Compound, Symmetry, Functional, Result, measured
AuNbF10, P-1, r²SCAN+rVV10, C45 0.9 GPa; C46 1.2 GPa; C56 -2.3 GPa, -
BaCa₃Si₁₀O₆N₁₂, P1, r2SCAN meta-GGA, mean Bader effective charge QB of Ba 1.58 e; mean Bader effective charge QB of Ca 1.60 e; mean Bader effective charge QB of Si 3.21 e; mean Bader effective charge QB of O -1.62 e; mean Bader effective charge QB of N -2.40 e, -
CaB12H12, C2/c, r2SCAN meta-GGA, volume per atom 9.2 Å^3/atom, "volume = 9.31 Å³/atom (293 K, diffraction)"
RbNaFe2Cl8, C2/m, r²SCAN+U+rVV10, electron DOS effective mass 21 mₑ; effective density of states in the conduction band at room temperature 2.4e+21 per cm³; energy offset of the next same-spin conduction band 0.00 eV; hole effective mass 6.2 mₑ; mdh* 5.8 mₑ; valence-band effective DOS at room temperature 3.5e+20 per cm³, -